Calculated properties

Pb3STe2 (P-3m1) | r2SCAN | calculated smallest valence-to-conduction band gap at the same k-point 0.976 eV
chalcopyrite AgGaSe2 (I-42d) | LDA | calculated smallest valence-to-conduction band gap at the same k-point 0.160 eV; vs experiment: band gap 1.8 eV (chalcopyrite, 298 K, direct)
Mo4SSe5Te2 (Pm), uniaxially strained by -1.5% along [010] | PBE+D3(BJ) | calculated smallest valence-to-conduction band gap at the same k-point 0.965 eV
AlN6Y5 (P-6m2) | r2SCAN | calculated smallest valence-to-conduction band gap at the same k-point 1.517 eV
Ga3AlP4 (R3m), at 1.5 GPa | PBE | calculated smallest valence-to-conduction band gap at the same k-point 1.726 eV
Al2GeO6Sn (R3) | HSE06@PBE | calculated smallest valence-to-conduction band gap at the same k-point 3.052 eV
Al6PAs3Sb2 (Pmm2) | PBE | calculated smallest valence-to-conduction band gap at the same k-point 0.848 eV
WMo3O12 (Pm), +2% biaxial strain in the (001) plane, other dimensions held | rev-vdW-DF2 | calculated smallest valence-to-conduction band gap at the same k-point 2.489 eV
Ge2Ga2O5 (P-3m1), at 0.5 GPa | GW (G₀W₀@PBE) | calculated smallest valence-to-conduction band gap at the same k-point 1.413 eV
Al2In2S3Se (Pm), biaxially strained by +0.75% in the (010) plane | PBEsol | calculated smallest valence-to-conduction band gap at the same k-point 1.817 eV
O8Si3Sn (Immm), biaxially strained by -1.5% in the (010) plane | r2SCAN+D3(BJ)-ATM | calculated smallest valence-to-conduction band gap at the same k-point 5.008 eV
CdO7Zn6 (Imm2), same cell size and shape as MgZn6O7 | LDA | calculated smallest valence-to-conduction band gap at the same k-point 0.637 eV
Cd5SSe2Te2 (R3m), uniaxially strained by +0.5% along [0001] | PBE (remark: doubtful: the gap is so narrow that the bands may be crossed or inverted) | calculated smallest valence-to-conduction band gap at the same k-point 0.039 eV
wurtzite BP (P6_3mc) | r2SCAN+D3(BJ) | calculated smallest valence-to-conduction band gap at the same k-point 2.900 eV; vs experiment: BP (F-43m): smallest direct gap 4.25 eV (film, photo- and electroreflectance)
stishovite (SiO2) (P42/mnm) | HSE06@PBE | calculated smallest valence-to-conduction band gap at the same k-point 7.156 eV; vs experiment: optical gap 8.75 eV (single crystal, 290 K, optical absorption threshold)
MgGaAlSe4 (I-4), at 2 GPa | HSE06 | calculated smallest valence-to-conduction band gap at the same k-point 3.452 eV
CdZnO2 (P-4m2), +3% shear strain between [110] and [001] | WC (remark: doubtful: the gap is so narrow that the bands may be crossed or inverted) | calculated smallest valence-to-conduction band gap at the same k-point 0.029 eV
sinoite (N2OSi2), biaxially strained by -2.4% in the (010) plane | HSE06@PBE | calculated smallest valence-to-conduction band gap at the same k-point 6.931 eV
MoS2Te2W, free-standing 2D crystal | HSE06 | calculated smallest valence-to-conduction band gap at the same k-point 1.881 eV
Br2Cd, free-standing 2D crystal, biaxial strain ε∥ = +1.5% | HSE06 | calculated smallest valence-to-conduction band gap at the same k-point 4.168 eV
Au3SbS3 (R3c) | HSE06@PBE | calculated smallest valence-to-conduction band gap at the same k-point 1.638 eV
CdSe4Zn3 (P3m1), same cell size and shape as CdZn3S4 | PBE | calculated smallest valence-to-conduction band gap at the same k-point 1.173 eV; vs experiment: CdSe4Zn3 (alloy, F-43m): band gap 2.46 eV (film, 15 K, photoluminescence)
NaLiTaNbO6 (R3) | HSE06@PBE | calculated smallest valence-to-conduction band gap at the same k-point 5.119 eV
In4SSeTe2, free-standing 2D crystal | HSE06@PBE | calculated smallest valence-to-conduction band gap at the same k-point 1.571 eV